First-principles data

Within LDA, ordered Hg0.2Zn0.8S in I-4m2, No. 119 is found to have a bulk elastic modulus of 82 GPa.
Within r²SCAN, Ga5P4As in I-4 is found to have a bulk elastic modulus of 85 GPa.
rock-salt tantalum carbide in Fm-3m, No. 225 was studied in PBEsol, where its bulk elastic modulus equals 346 GPa. Measurements on it find a bulk modulus of 344 GPa (room-temperature experiment of Brown et al. 1966).
Within PET-OMat-S (machine-learned potential), NaTiNI in R3m is found to have a bulk elastic modulus of 59 GPa.
Ca2TiSnO6 (calcium titanium tin oxide) in P4/mmm, No. 123 was studied in rigid-ion Morse (force field), where its bulk elastic modulus equals 167 GPa.
copper gallium oxide in R3m, No. 160 was studied in MACE-MPA-0 (machine-learned potential), where its bulk elastic modulus equals 96 GPa. When CuGaO2 (delafossite, R-3m) is measured, the bulk modulus is 202 GPa (powder).
Within PET-OMat-S (machine-learned potential), BaMn2HfO6 (barium manganese hafnium oxide) in R3, No. 146 is found to have a bulk elastic modulus of 110 GPa.
hcp iridium was studied in r²SCAN, where its bulk elastic modulus equals 377 GPa. In experiments on Ir (fcc, Fm-3m), the bulk modulus is 371 GPa (298 K, annealed).
Within PET-OMAD-S+D3(BJ) (machine-learned potential), Al3Se2S in Cm is found to have a bulk elastic modulus of 38 GPa.
Within PET-OMAD-S+D3(BJ) (machine-learned potential), Y2In3Al2N7 (yttrium indium aluminum nitride) in R3m, No. 160 is found to have a bulk elastic modulus of 192 GPa.
Within MACE-MPA-0+D3(BJ) (machine-learned potential), LaSc2LuO6 (lanthanum scandium lutetium oxide) in R3, No. 146 is found to have a bulk elastic modulus of 144 GPa.
Within SevenNet-l3i5 (machine-learned potential), CoPtNi2Si4 in Pm is found to have a bulk elastic modulus of 165 GPa.
Within SevenNet-0 (machine-learned potential), Ti4TaN5 (titanium tantalum nitride) in Immm, No. 71 is found to have a bulk elastic modulus of 300 GPa.
Sc2O2Te in I4/mmm, No. 139 was studied in SevenNet-0 (machine-learned potential), where its bulk elastic modulus equals 74 GPa.
CsRbBr8 in Pc was studied in PET-OMat-S (machine-learned potential), where its bulk elastic modulus equals 4 GPa.
Within PET-MAD-S 1.6 (machine-learned potential), InSc2N3 in I4/mmm is found to have a bulk elastic modulus of 189 GPa.
intermetallic LiAg2Al in Fm-3m, No. 225 was studied in PET-MAD-S 1.6 (machine-learned potential), where its bulk elastic modulus equals 78 GPa.
Ag3Cu3SnGe (silver copper tin germanide) in Pmm2, No. 25 was studied in PET-OMat-S (machine-learned potential), where its bulk elastic modulus equals 89 GPa.
ZnGeCl6 in R-3 was studied in MACE-MPA-0 (machine-learned potential), where its bulk elastic modulus equals 20 GPa.
Within SevenNet-l3i5 (machine-learned potential), Ta2TiRuO8 (tantalum titanium ruthenium oxide) in P2/m, No. 10 is found to have a bulk elastic modulus of 228 GPa.
Within PET-OMat-S+D3(BJ) (machine-learned potential), zinc tin nitride in Ima2, No. 46 is found to have a bulk elastic modulus of 137 GPa.
ordered AgTa0.5Nb0.5O3 in R-3, No. 148 was studied in PBEsol, where its bulk elastic modulus equals 195 GPa.
Within r²SCAN+rVV10, vanadium diboride in P6_3/mmc, No. 194 is found to have a bulk elastic modulus of 277 GPa. In the lab, VB2 (P6/mmm) shows a bulk modulus of 286 GPa.
BaSrSnTiO6 in Pmmm was studied in rigid-ion Morse (force field), where its bulk elastic modulus equals 160 GPa.